Q: What does GGA-PBEsol give for a sheet of Hg2Ga2SSe3 (on the lattice of In2Ga2SSe3) (remark: doubtful)?
A: The work function φ is 6.1 eV.

Task: estimate the revTPSS result for δ-FeSe (-1.5% equibiaxial strain in (0001)).
Answer: theoretical band gap 0.0 eV

Task: estimate the rev-vdW-DF2 result for alpha-MoTe₂ ((0001) in-plane biaxial strain of +2%, no out-of-plane cell relaxation).
Answer: ΔE vs. the undeformed cell 9.200 meV/atom and direction-averaged in-plane stress σ_ip (positive for tension) 2.893 GPa

Q: What does SevenNet-l3i5 (machine-learned potential) give for CoZn₃ (P4₂/mnm)?
A: The volume per atom is 16 Å^3/atom.

Task: estimate the MACE-MPA-0 (machine-learned potential) result for spinel LiTi₂O₄ (-0.75% equibiaxial strain in (001)).
Answer: volume per atom 11 Å^3/atom
When unstrained LiTi2O4 (Fd-3m) is measured, the volume is 10.55 Å³/atom (diffraction).

Task: estimate the PBE+D3(BJ) result for In₂TeSe (R3m).
Answer: volume per atom 32 Å^3/atom

Q: What does GGA-PBEsol give for B2 MgAu (Pm-3m) (at 15 GPa)?
A: The electronic density of states near the Fermi level (within about 0.2 eV) is 0.259 states/eV per atom, the average Fermi velocity is 13.70 10⁵ m/s and the melting temperature is 2234 K.
In the lab, MgAu (Pm-3m) at ambient pressure shows a melting point of 1150 °C (thermal analysis).

Q: What does GGA-PBE give for 15R-ZnS?
A: The volume per atom is 20 Å^3/atom.
Experimentally, ZnS (R3m) has a volume of 19.85 Å³/atom (15-layer polytype, diffraction).

Q: What does SevenNet-l3i5 (machine-learned potential) give for YGa₃O₆ (R3)?
A: The volume per atom is 11 Å^3/atom.

Q: What does GGA-PBE give for K₂AuAlI₆ (P4/mmm) (at 6 GPa)?
A: The (V − V_0)/V_0 is -16.64 %.

Q: What does GGA-PBEsol give for PdPtTe2 (P-3m1) (remark: without LO-TO splitting)?
A: The highest optical phonon frequency at Γ is 170 cm-1.

Task: estimate the GGA-PBE result for ZrPtSi₂ (Pmc2₁) (under uniaxial strain of +1% in the [010] direction).
Answer: electronic density of states near the Fermi level (within about 0.2 eV) 0.490 states/eV per atom

Q: What does GGA-PBEsol give for MnRu₃ (P4/mmm) (remark: doubtful)?
A: The volume per atom is 13 Å^3/atom.

Task: estimate the PBE+U result for Tl₂MnVF₇ (Imma).
Answer: net spin moment 0.6 μ_B/atom

Q: What does GGA-PBE give for MnCoPt (P3m1)?
A: The volume per atom is 14 Å^3/atom.

Q: What does GGA-PBEsol give for HfSi (Cmmm)?
A: The volume per atom is 17 Å^3/atom.
Experimentally, HfSi (Pnma) has a volume of 16.97 Å³/atom (diffraction).